Calculated properties

1. tetragonal Sn₂SrBaN₄ (I4̄), +1% [110] uniaxial strain, lateral dimensions fixed: DSH+SOC calculated band-gap energy 2.61 eV
2. trigonal Mg₂SeTe (P3m1), (0001) plane strained biaxially by -0.5%: LMBJ calculated minimum direct band gap 2.887 eV
3. HfPd2Cu (I4/mmm): PBEsol θ_D^el 325.2 K
4. orthorhombic AlMg (Pmmm): HSE12 calculated band-gap energy 0.00 eV; vs measured: AlMg (phase not stated): band gap 0 eV (metallic, no gap)
5. orthorhombic InS (Pnnm): PBEsol V/N 23.1 Å^3/atom; vs measured: volume 23.29 Å³/atom (diffraction)
6. cubic Ni₄N (Pm3̄m), (001) plane strained biaxially by -0.8%: r2SCAN frequency of the lowest Γ-point optical mode (negative values denote imaginary frequencies) 139.1 cm⁻¹
7. monoclinic Sn₂Cu₂Ca (C2/m): MACE-MPA-0 (machine-learned potential) (remark: without LO-TO splitting) highest Γ-point phonon frequency 195 cm⁻¹
8. tetragonal ZnPt₅Se (P4/mmm): HSE06 density of states N(E) averaged over approximately E_F ± 0.2 eV 0.145 states/eV per atom
9. rhombohedral CIN (R3m), at 4 GPa: HSE12 calculated minimum direct band gap 5.710 eV
10. orthorhombic Cu₅Au₃ (Cmmm), (001) plane strained biaxially by -2.4%: PBEsol V/N 13.4 Å^3/atom
11. triclinic W₂CuYO₈ (P1̄): MACE-MPA-0 (machine-learned potential) V/N 13.6 Å^3/atom; vs measured: W2CuYO8 (P1): volume 12.59 Å³/atom (diffraction)
12. rhombohedral SnSc₂O (R3̄m): RPA@r2SCAN ΔH_f -1.76 eV per atom
13. orthorhombic PtPdRuTi (Pmmm): BEEF-vdW density of states N(E) averaged over approximately E_F ± 0.2 eV 0.952 states/eV per atom, average Fermi velocity 3.319 10⁵ m/s
14. Ti2TaW3 (Cmmm): EAM (force field) V/N 16.7 Å^3/atom
15. tetragonal AgBaC₂ (P4/mmm): WC frequency of the lowest Γ-point optical mode (negative values denote imaginary frequencies) -238.9 cm⁻¹
16. InGa3AsSb3 (R3m), -1.5% biaxial strain in the (0001) plane: r2SCAN strain component in the direction normal to (0001) 0.727 %
17. tetragonal Ca₂LiSbO (P4/mmm): r2SCAN50 calculated minimum direct band gap 3.073 eV
18. hexagonal Cu₂Pt₃Ba (P6/mmm): HSE12s+SOC calculated band-gap energy 0.00 eV
19. rhombohedral AlGaO₃ (R3c): r2SCAN bulk modulus B 246 GPa
20. Ni2Cu2Al (I4/mmm): WC calculated band-gap energy 0.00 eV
21. PbZn5S4Te2 (Cm): PBEsol modulus of rigidity (Hill average) 13.24 GPa, aggregate Young's modulus Y (VRH) 36.44 GPa, VRH Poisson's ratio 0.377, v_L (polycrystal) 3.541 km s⁻¹, transverse elastic wave velocity in the polycrystal 1.576 km s⁻¹
22. rhombohedral SnIn₂CdO₆ (R3), ε_[11̄00] = +1.5%, uniaxial: r2SCAN frequency of the lowest Γ-point optical mode (negative values denote imaginary frequencies) 104.6 cm⁻¹, relative permittivity ε_r (electronic contribution, averaged over directions) 4.467, mean long-wavelength refractive index 2.114
23. orthorhombic W₃NbSi₈ (Pmmm): MS-PBEl density of states N(E) averaged over approximately E_F ± 0.4 eV 0.215 states/eV per atom
24. rhombohedral Zn₄CdSe₂Te₃ (R3m): HSE06 ΔH_f -0.69 eV per atom
25. triclinic SnHgCu₂SeSTe₂ (P1): LDA (remark: doubtful: it includes the strain energy of another functional's geometry) ΔH_f -0.20 eV per atom
26. GdNiO3 (R-3c): PET-OMat-S (machine-learned potential) V/N 11.0 Å^3/atom
27. cubic RhPSe (P2₁3): HISS calculated minimum direct band gap 2.562 eV
28. rhombohedral YRbTe₂ (R3̄m): DD-PBE0 calculated minimum direct band gap 3.068 eV
29. rhombohedral GaInPdBa (R3m): PET-MAD-S 1.6 (machine-learned potential) (remark: without LO-TO splitting) highest Γ-point phonon frequency 177 cm⁻¹
30. monoclinic BeGePAs (Cc): PET-OMAD-S+D3(BJ) (machine-learned potential) bulk modulus B 84 GPa
31. tetragonal InAuBa₂O₄ (P4/mmm): PBEsol ΔH_f -1.89 eV per atom
32. trigonal VZrSe₃Te (P3m1): LDA V/N 21.9 Å^3/atom